MnMg4N4 in P-43m by PET-OMat-S (machine-learned potential) -> volume per atom 12.5 Å³/atom
Mn2NaKO3 in P212121 by PBE+U -> calculated k-mesh bandgap (can be wider than the actual bandgap, values under 0.1 eV given as 0) 1.27 eV
delafossite TaCuN2, -1.2% biaxial strain in the (0001) plane by r2SCAN -> volume per atom 12.2 Å³/atom; vs measured: unstrained TaCuN2 (R-3m): volume = 12.38 Å³/atom (293 K, diffraction)
GaInZn3O6 in R3m, +3.6% biaxial strain in the (0001) plane, other dimensions held by MACE-MPA-0+D3(BJ) (machine-learned potential) -> energy relative to the unstrained structure 29.42 meV/atom, average in-plane normal stress (+ tensile, − compressive) 10.00 GPa
Al3Fe3Se4O4 in R3m by PBEsol -> magnetization M 0.65 Bohr magnetons per atom
ordered Sc0.5In0.5N in P3m1 by revPBE+D3(BJ)-ATM -> static dielectric constant ε_0 12.9
rock-salt CsCl in Fm-3m, at 2 GPa by r2SCAN -> temperature of fusion (T_fus) 924.5 K; vs measured: CsCl (Fm-3m) at ambient pressure: melting point = 918 K (evaluated literature value)
cubic ZnSe by PBE+D3(BJ) -> isotropic shear modulus μ (Hill approximation) 27.59 GPa, isotropic Young's modulus in the Voigt–Reuss–Hill (VRH) scheme 72.42 GPa, c11 86.66 GPa, c12 53.27 GPa, c44 38.63 GPa; vs measured: shear modulus = 29.1 GPa, Young's modulus = 71 GPa (polycrystal), C11 = 81 GPa (cubic ZnS structure), C12 = 46.2 GPa, C44 = 39.6 GPa (cubic)